Computed values

Compound	Space group	Case	Method	Result	lab value
CoAlSi	No. 11	at 9 GPa	r2SCAN	minimum optical phonon frequency ω_min at the Γ point (imaginary modes negative) 196.2 1/cm	-
scheelite ZrGeO4	-	+3% biaxial strain in the (001) plane	r2SCAN	V/N 10.8 A^3/atom	unstrained ZrGeO4 (I41/a): volume 10.41 Å³/atom (diffraction)